monoclinic SrP (C2/m)
functional: WC
V/N: 30 Å³ per atom
measured: SrP (P-62m): volume = 28.14 Å³/atom (diffraction)

monoclinic La4FeCuCo2Ge8 (Cm), ε_biax = -4.5% in the (001) plane
functional: HSE06
V/N: 18 Å³ per atom

orthorhombic Cu2TiSe2Te (Imm2), ε_biax = -1.5% in the (001) plane
functional: SevenNet-0 (machine-learned potential)
V/N: 24 Å³ per atom

RhPt8 (I4/mmm)
functional: HSE06
V/N: 15 Å³ per atom

La2Zn2Cu (C2/m)
functional: HSE06
V/N: 24 Å³ per atom

TiVO4 (I-4m2)
functional: PBEsol
V/N: 11 Å³ per atom

tetragonal ordered PbS0.25Se0.25Te0.5 (I4/mmm)
functional: PET-OMAD-S (machine-learned potential)
V/N: 30 Å³ per atom

trigonal NaSrSbCl6 (P312)
functional: r2SCAN
V/N: 29 Å³ per atom

orthorhombic Ru3Ni (Pmm2), ε_biax = -0.75% in the (001) plane
functional: LAK
V/N: 13 Å³ per atom

cubic TaMoNiAl (F-43m), -0.75% uniaxial strain parallel to [001]
functional: SevenNet-0 (machine-learned potential)
V/N: 15 Å³ per atom

tetragonal Ti4CoAg3 (P4/mmm)
functional: r2SCAN
V/N: 16 Å³ per atom

hexagonal TiO (P-62m), ε_biax = -0.75% in the (0001) plane
functional: r2SCAN
V/N: 10 Å³ per atom
measured: unstrained TiO (Fm-3m): volume = 9.89 Å³/atom (diffraction)

tetragonal Cu4S (P-42_1c)
functional: r2SCAN
remark: doubtful
V/N: 14 Å³ per atom

tetragonal Li2SrGeSe4 (I-42m)
functional: PBEsol
V/N: 24 Å³ per atom

La3Pd4Cu4 (Immm)
functional: HSE06
V/N: 20 Å³ per atom

tetragonal ErZrCo2 (P4/mmm)
functional: HSE06
V/N: 18 Å³ per atom